Mn3O4 (Fdd2), -0.8% uniaxial strain along [001] by DFT-PBEsol -> energy relative to the unstrained structure 0.194 meV/atom, tension-positive uniaxial stress -0.601 GPa
WMo2C3 (P-6m2), -2% uniaxial strain along [1-100] by DFT-r2SCAN -> N(E) within ~0.2 eV of EF 0.179 states/eV per atom, energy relative to the unstrained structure 7.960 meV/atom, tension-positive uniaxial stress -12.34 GPa
Si3Ge2Sn (P3m1) by WC -> N(E) within ~0.2 eV of EF 0.076 states/eV per atom
Sr4CuNiO6 (Cmcm) by PBE+U -> volume per atom 15 A^3/atom
BaSrZr2O6 (P4/mmm) by MS2 (remark: doubtful) -> orientationally averaged effective hole mass (harmonic average) 1.268 m₀
ordered InTe0.25Se0.5S0.25 (P3m1) by PBEsol+D3 (remark: doubtful: the gap is so narrow that the bands may be inverted) -> orientationally averaged effective hole mass (harmonic average) 0.077 m₀
Nb5V2C3N4 (Imm2) by PET-OMAD-S (machine-learned potential) (remark: without LO-TO splitting) -> highest Γ-point phonon frequency 697 1/cm
ordered Hf0.75Zr0.25N (C2/m), -2% biaxial strain in the (010) plane by DFT-PBE -> length of lattice vector a 10.47 Å, unit-cell parameter b 3.262 Å, lattice constant c 5.467 Å, density 12.34 g/cm3, avg. NN distance rNN 2.222 Å, d_min(N–first shell) 2.211 Å
Co2NiSi6 (I4/mmm), -1% biaxial strain in the (100) plane by PET-OMat-S (machine-learned potential) -> energy relative to the unstrained structure 2.076 meV/atom, direction-averaged in-plane stress σip (positive for tension) -2.666 GPa
NbTaCSi (R3m) by DFT-PBEsol -> N(E) within ~0.2 eV of EF 0.646 states/eV per atom, average vF 5.210 10⁵ m/s
Hg2ZnSSe2 (Cm) by MACE-MPA-0 (machine-learned potential) -> lowest ω_opt(Γ) (< 0 if imaginary) 24.82 1/cm
Pb4CrBi3O13 (R3m) by PBE+U -> net magnetization 0.1 μB per atom
BiSbSeTe2, two-dimensional structure, +1% biaxial strain in its plane by RPBE (remark: doubtful) -> electron affinity χ 4.6 eV
ordered BaTi0.5Zr0.5O3 (P4/mmm), +2% uniaxial strain along [100] by DFT-r2SCAN -> lattice constant c 4.105 Å, density 6.076 g/cm3, avg. NN distance rNN 2.188 Å, d_min(Ti–first shell) 1.994 Å, longest Ti bond length in the first coordination shell 2.053 Å, mean transverse strain ε_trans -0.457 %
NiPtSe2 (P-3m1), on the lattice of ZnPtSe2 by DFT-PBE -> N(E) within ~0.2 eV of EF 0.838 states/eV per atom, average vF 3.965 10⁵ m/s
ScGa2AlO6 (R3), -3% biaxial strain in the (0001) plane by HSEsol -> computed smallest direct gap 5.810 eV
Co5Ga3Al2 (R-3m) by DFT-PBE -> formation energy -0.4 eV per atom
Hf3Ti2NbN6 (Amm2), +3% uniaxial strain along [100] by DFT-PBEsol -> volume per atom 11 A^3/atom
MgSnAs2 (I-42d), on the lattice of MgGeAs2 by DFT-r2SCAN -> avg. NN distance rNN 2.516 Å, average distance from the Sn site to its 4 nearest neighbors 2.536 Å
ordered W0.5Mo0.5S0.5Se1.5 (P3m1), -1.5% biaxial strain in the (0001) plane by PBE+D3(BJ) -> volume per atom 19 A^3/atom
Pt2IrNiSi4 (Pm) by DFT-PBE -> formation energy -0.6 eV per atom
YAlO3 (R-3c), +0.75% biaxial strain in the (0001) plane by DFT-PBEsol -> perpendicular strain ε⊥ along the (0001) normal -0.379 %
ordered Sn0.5Si0.5C (P-4m2), +1% biaxial strain in the (100) plane by DFT-PBEsol -> lattice constant c 4.765 Å, density 5.418 g/cm3, avg. NN distance rNN 1.990 Å, d_min(Si–first shell) 1.931 Å, longest Si bond length in the first coordination shell 1.945 Å, perpendicular strain ε⊥ along the (100) normal -0.388 %
trigonal Te (P3121), -0.75% biaxial strain in the (0001) plane by PBEsol+D3 (remark: without LO-TO splitting) -> highest Γ-point phonon frequency 128 1/cm; vs experiment: unstrained Te (P3221): highest zone-centre phonon 141 cm⁻¹ (Raman at room temperature)